Simulation summary

TlSe-type In₀.₅Ga₀.₅Se, (100) biaxial strain, ε = -4.5%
functional: rVV10
strain energy: 24.35 meV atom⁻¹
mean in-plane stress σ_∥ (positive = tensile): -3.371 GPa

HfNbN₂ [P3m1, No. 156]
functional: MACE-MPA-0 (machine-learned potential)
remark: doubtful: it relaxed to a cell whose proportions differ from the given one's by over 8%
elastic stiffness constant C44: 42.85 GPa
Hill-averaged Poisson ratio: 0.411
longitudinal sound speed in the polycrystalline material: 5.301 km/s
transverse elastic wave velocity in the polycrystal: 2.065 km/s
elastic-constant Debye temperature T_D: 291.1 K

CsSc₂P₂ [I4/mmm, No. 139]
functional: MACE-MPA-0 (machine-learned potential)
remark: doubtful: it relaxed to a cell whose proportions differ from the given one's by over 8%
volume: 30 Å3/atom

HfZr₃C₂N₂ [Cm, No. 8]
functional: PET-OMAD-S (machine-learned potential)
remark: without LO-TO splitting
highest optical phonon frequency at Γ: 637 cm⁻¹

Mg₂PtPb [P6₃/mmc, No. 194]
functional: LDA
mean density of states in a window of roughly ±0.2 eV centred on E_F: 0.191 states/eV per atom

orthorhombic NaTaO3 [Pnma], at 4 GPa
functional: PBEsol
volume: 11 Å3/atom
measured: NaTaO3 (Pnma) at ambient pressure: volume 11.74 Å³/atom (diffraction)

BiSbTe₃, atomically thin sheet, +0.8% equibiaxial in-plane strain
functional: r2SCAN+rVV10
ionization potential (IP): 5.3 eV

NbW3C2N2 [Pmm2], -2% biaxial strain in the (001) plane
functional: r2SCAN
volume: 10 Å3/atom

ordered Hf₀.₅Ti₀.₅O₂ [P2₁/c, No. 14], -1% [100] uniaxial strain
functional: PBEsol
remark: without LO-TO splitting
highest optical phonon frequency at Γ: 796 cm⁻¹

CdCuO2 [P3m1]
functional: MACE-MPA-0 (machine-learned potential)
bulk modulus K: 97 GPa

GeS2 [P42/nmc]
functional: PBE+D3(BJ)
relative energy E_rel (reference: I4̄2d structure): 21.20 meV atom⁻¹

SnSi₂Ge₃ [I4̄m2, No. 119]
functional: PBE
remark: doubtful: the gap is so narrow that the bands may be inverted
directional harmonic mean hole mass ⟨1/m_h*⟩⁻¹: 0.081 m0

SnGe₂SiO₈ [C2/m, No. 12], (001) biaxial strain, ε = +3%
functional: LDA
remark: doubtful
directional harmonic mean hole mass ⟨1/m_h*⟩⁻¹: 1.490 m0
strain energy: 20.80 meV atom⁻¹

KSrLaTeO6 [F-43m]
functional: PBE
volume: 15 Å3/atom

NbSe₂, atomically thin sheet
functional: PBE
unit-cell parameter a: 3.475 Å
average nearest-neighbor distance: 2.616 Å
thickness t measured between outermost atomic centres: 3.357 Å

PbSiGe₂ [P3m1, No. 156], -2.25% [0001] uniaxial strain
functional: r2SCAN
unit-cell parameter a: 4.198 Å
unit-cell parameter c: 13.55 Å
volumetric mass density: 6.110 g/cm^3
average nearest-neighbor distance: 2.485 Å
minimum first-shell distance around Si: 2.365 Å
longest Si–neighbour distance in the first coordination sphere: 2.661 Å

GaS [I4/mcm], at 2 GPa
functional: r2SCAN
unit-cell parameter a: 7.364 Å
unit-cell parameter c: 5.943 Å
volumetric mass density: 4.195 g/cm^3
average nearest-neighbor distance: 2.457 Å
mean radius of the first coordination shell around the gallium site: 2.861 Å
measured: GaS (P63/mmc) at ambient pressure: density 3.86 g/cm³ (298 K)

CoAl [P2₁3, No. 198]
functional: WC
mean density of states in a window of roughly ±0.2 eV centred on E_F: 0.812 states/eV per atom

SmCo₂Al₃ [P6/mmm, No. 191], +1.5% biaxial strain in (0001), no Poisson relaxation
functional: r2SCAN
max. atomic spin moment m_s: 5.294 μ_B

Ga3P2As [P3m1]
functional: PBEsol
remark: doubtful
average electron effective mass: 0.09 m0

bcc Fe
functional: r2SCAN
mean density of states in a window of roughly ±0.2 eV centred on E_F: 0.735 states/eV per atom
average Fermi velocity: 4.494 10⁵ m/s
near-E_F spin polarization: -66.51 %
G_VRH: 68.24 GPa
VRH Young's modulus: 181.5 GPa
elastic stiffness constant C11: 226.9 GPa
measured: shear modulus 80 GPa (average value for common material), Young's modulus 211 GPa (electrolytic iron), C11 233 GPa (single crystal, 293 K)

PbSi₄C₅ [R3m, No. 160]
functional: PET-OMat-S (machine-learned potential)
formation energy: 0.3 eV/atom

ordered Sc₀.₅In₀.₅N [P4/mmm, No. 123]
functional: r2SCAN
volume: 12 Å3/atom

Sr₂HfSnO₆ [I4/m, No. 87]
functional: r2SCAN
remark: doubtful: it includes the strain energy of another functional's geometry
formation energy: -3.1 eV/atom